| crystal | symmetry | system | functional | remark | highest-frequency Γ mode without LO–TO splitting [cm⁻¹] | observed |
|---|---|---|---|---|---|---|
| LiRhO2 | R-3m | on the lattice of LiCoO2 | DFT-PBEsol | without LO-TO splitting | 616 | - |
| NaS2Y | #166 | at 0.5 GPa | PET-OMAD-S (machine-learned potential) | without LO-TO splitting | 286 | NaS2Y (R-3m) at ambient pressure: highest zone-centre phonon = 279 cm⁻¹ (powder, Raman) |
| AgSn | #164 | at the lattice parameters of AgAl | DFT-PBEsol | without LO-TO splitting | 262 | - |
| half-Heusler GePdTi | - | - | DFT (LDA) | without LO-TO splitting | 260 | - |